Lattice constant a: calculated and measured

UCo2 (Fd-3m)
- lab: 7.005 Å (cubic Laves phase (MgCu2 type))
- calculated, DFT-PBEsol: 6.815 Å

Ba2CoGe2O7 (P-421m)
- lab: 8.39 Å (tetragonal melilite, single crystal, 300 K, single-crystal neutron diffraction)
- calculated, DFT-r2SCAN: 8.386 Å
- calculated, PBE+U: 8.462 Å

KPrO2 (R-3m)
- lab: 3.64 Å
- calculated, DFT-PBEsol: 3.574 Å

elpasolite Rb2NaScF6
- lab: 8.61 Å (powder X-ray diffraction)
- calculated, DFT-r2SCAN: 8.564 Å
- calculated, DFT-PBEsol: 8.587 Å

Si2O3H2 (R-3)
- lab: 9.047 Å (single crystal, 100 K, single-crystal X-ray diffraction)
- lab: 9.053 Å (29 K, diffraction)
- lab: 9.131 Å (diffraction)
- calculated, r2SCAN+D3(BJ): 8.862 Å

LiI (Fm-3m)
- lab: 6 Å (rock salt, X-ray diffraction)
- lab: 6.01 Å (rock salt)
- calculated, DFT-HSE06: 5.984 Å
- calculated, DFT (LDA): 5.807 Å
- calculated, PBE0: 5.999 Å

UMn2Ge2 (I4/mmm)
- lab: 3.993 Å (ThCr2Si2 type)
- lab: 3.989 Å (diffraction)
- calculated, DFT-PBEsol: 3.857 Å

Sr2NBr (R-3m)
- lab: 3.932 Å (diffraction)
- calculated, DFT-PBE: 3.956 Å
- calculated, DFT-r2SCAN: 3.937 Å
- calculated, DFT-PBEsol: 3.892 Å

ScRu6P4 (P-6m2)
- lab: 6.9 Å (single crystal, single-crystal X-ray diffraction)
- calculated, DFT-r2SCAN: 6.887 Å

ThPS (P4/nmm)
- lab: 3.986 Å (295 K, X-ray diffraction)
- calculated, DFT-r2SCAN: 3.973 Å

zinc-blende InAs
- lab: 6.058 Å (cubic)
- calculated, DFT (LDA): 6.027 Å
- calculated, DFT-r2SCAN: 6.109 Å
- calculated, DFT-PBE: 6.188 Å

WRh3 (P63/mmc)
- lab: 5.453 Å (ε', D019 Ni3Sn-type)
- calculated, DFT-PBE: 5.505 Å
- calculated, DFT-r2SCAN: 5.465 Å
- calculated, DFT-PBEsol: 5.44 Å

Heusler CeCu2In
- lab: 6.791 Å (diffraction)
- lab: 6.785 Å (MnCu2Al type)
- calculated, DFT-PBEsol: 6.635 Å

Th2AlH4 (I4/mcm)
- lab: 7.632 Å (AlTh2H4 type)
- calculated, DFT-r2SCAN: 7.643 Å

CsCl-type LuCd
- lab: 3.64 Å (CsCl type, 298 K)
- calculated, DFT-r2SCAN: 3.644 Å
- calculated, DFT-PBEsol: 3.612 Å

Y2CBr2 (R-3m)
- lab: 3.755 Å (3-layer polytype)
- calculated, r2SCAN+D3(BJ): 3.749 Å
- calculated, HSE06+D3: 3.74 Å